Simulation summary

1. 1T-ZrSe₂: rVV10 a 3.826 angstrom, unit-cell edge length c 6.190 angstrom; vs experiment: a = 3.8, c = 6.19 Å (CdI2 type (C6))
2. ZrSiS [P4/nmm, tetragonal]: BLYP a 3.613 angstrom, unit-cell edge length c 8.308 angstrom; vs experiment: a = 3.545, c = 8.058 Å (tetragonal PbFCl type, single crystal, 293 K, single-crystal X-ray diffraction)
3. β′-Ni₂TiAl: r²SCANh a 5.832 angstrom; vs experiment: a = 5.87 Å (Cu2AlMn type (L21))
4. D023 HfAl₃: PBE0 a 3.981 angstrom, unit-cell edge length c 17.117 angstrom; vs experiment: a = 3.89 Å (TiAl3 type (DO22), high-temperature form)
5. Be3Al2Si6O18 [P6/mcc]: vdW-DF3-opt2 a 9.269 angstrom, unit-cell edge length c 9.247 angstrom; vs experiment: a = 9.21, c = 9.17 Å (beryl, alkali-free natural beryl)
6. Ba₃P₃O₁₀Cl [Pca2₁, orthorhombic]: DFT-PBEsol a 14.188 angstrom, lattice parameter b 5.553 angstrom, unit-cell edge length c 14.161 angstrom; vs experiment: a = 14.277, b = 5.597, c = 14.159 Å (293 K, diffraction, on the paper's own axes)
7. RbCu₂VS₄ (rubidium copper vanadium sulfide) [Ama2, orthorhombic]: optB86b-vdW a 7.314 angstrom, lattice parameter b 18.098 angstrom, unit-cell edge length c 5.383 angstrom; vs experiment: a = 7.382, b = 18.187, c = 5.413 Å (293 K, diffraction, on the paper's own axes)
8. cubic Laves phase ScCo₂: revPBE a 6.950 angstrom; vs experiment: a = 6.928 Å (MgCu2 type)